Calculated properties

## Cu2RhNiAl4 (Pmm2)
WC results
remark: doubtful: it includes the strain energy of another functional's geometry
formation energy from the elements: -0.55 eV atom⁻¹

## ZrSSe, sheet, two layers, turned 180°, S over Zr
HSE06@PBE results
computed direct band gap: 2.221 eV

## B2S2Te, sheet, two layers, turned 180°, S over B
PBE+D3(BJ) results
cell parameter a: 3.098 Å
mean nearest-neighbor separation: 2.044 Å
distance between the outermost atomic planes: 16.11 Å
center-to-center interlayer distance: 9.624 Å

## triclinic RuPtNi2Si2Ge2 (P1), 2 + 2 superlattice
MACE-MPA-0 (machine-learned potential) results
formation energy from the elements: -0.46 eV atom⁻¹

## trigonal RhNiCu (P3m1)
PET-OMat-S (machine-learned potential) results
average volume per atom: 12.5 Å3/atom

## orthorhombic InGaPAs (Pmm2)
DFT (PBE) results
average volume per atom: 25.0 Å3/atom

## 2H-tungsten diselenide (P63/mmc)
r²SCAN+D3(BJ) results
average volume per atom: 20.5 Å3/atom
expt.: volume 20.26 Å³/atom (diffraction)

## InBiPBr, sheet
DFT-LDA results
remark: doubtful
E_vac − EF: 5.33 eV

## orthorhombic Hg2MgZnSe2Te2 (Pmm2), 1 + 1 superlattice
DFT (PBE) results
average volume per atom: 31.0 Å3/atom

## hexagonal close-packed titanium
DFT (PBE) results
density of states within about 0.4 eV of the Fermi energy: 1.261 states/eV per atom

## Bi2SeTe2, sheet, two layers, parallel, Te over Se
PBE+D3 results
computed direct band gap: 0.557 eV

## Cs2CdPbBr3Cl3 (R3m), 1 + 1 superlattice
DFT (PBEsol) results
average volume per atom: 34.0 Å3/atom

## trigonal Al2Ga2SbAs3 (P3m1), 2 + 2 superlattice
DFT (PBEsol) results
C44: 29.25 GPa
frequency of the highest optical mode at Γ in the computed cell: 350.4 cm⁻¹
polycrystalline Poisson's ratio ν (Hill average): 0.272
Vickers hardness (empirical model): 5.286 GPa
longitudinal sound velocity vl (polycrystalline): 4.916 km s⁻¹
polycrystalline transverse sound velocity: 2.752 km s⁻¹

## monoclinic SnCl4 (tin(IV) chloride) (P2/c)
r2SCAN meta-GGA results
computed bandgap energy: 2.91 eV

## trigonal Ru4CuNi (P-3m1), 2 + 2 superlattice
DFT (PBEsol) results
average volume per atom: 12.8 Å3/atom

## CoI2 (cobalt iodide), sheet, two layers, turned 180°, I over a deeper I
rev-vdW-DF2 results
magnetic moment: 0.33 Bohr magnetons per atom